First-principles data

Task: estimate the PBEsol result for Cd1 Mg3 Mn2 O6 (space group No. 8).
Answer: formation energy -1.93 eV per atom

Experimentally, NiS (P63/mmc) has a band gap of 0.15 eV (hexagonal NiAs-type, low-temperature phase, single crystal, optical reflectivity).
Q: What does r²SCAN+rVV10 give for α-NiS (space group No. 194)?
A: The calculated band gap is 0.00 eV.

Q: What does SevenNet-0+D3(BJ) (machine-learned potential) give for a neutral Se vacancy (site 1 of 3) in Ga4Se3S (space group Imm2) (32-atom cell, from the pure elements)?
A: The formation energy is 2.29 eV.

Q: What does LDA (VWN) give for a (001) film of Ta (about 13 Å thick)?
A: The calculated band gap is 0.00 eV.

Task: estimate the PBEsol result for a nanosheet of Cl5 I1 Pb3 (remark: doubtful).
Answer: electron affinity 4.09 eV

Task: estimate the revPBE result for a S atom occupying a F lattice site (site 2 of 3) in Cl1 F5 Li6 (space group No. 10) (1 out of 10) (remark: doubtful).
Answer: net spin moment of the cell 0.077 μB and largest spin moment on one atom 0.033 μB

Task: estimate the HSE03 result for a nanosheet of Bi1 Sb1 Te3.
Answer: calculated widest gap near the Fermi level 1.017 eV and calculated gap between filled and empty levels 1.017 eV

Task: estimate the PBEsol result for the (11-20) surface of SnZnSeTe (space group R3m) (10.2 Å film).
Answer: ionization potential 4.83 eV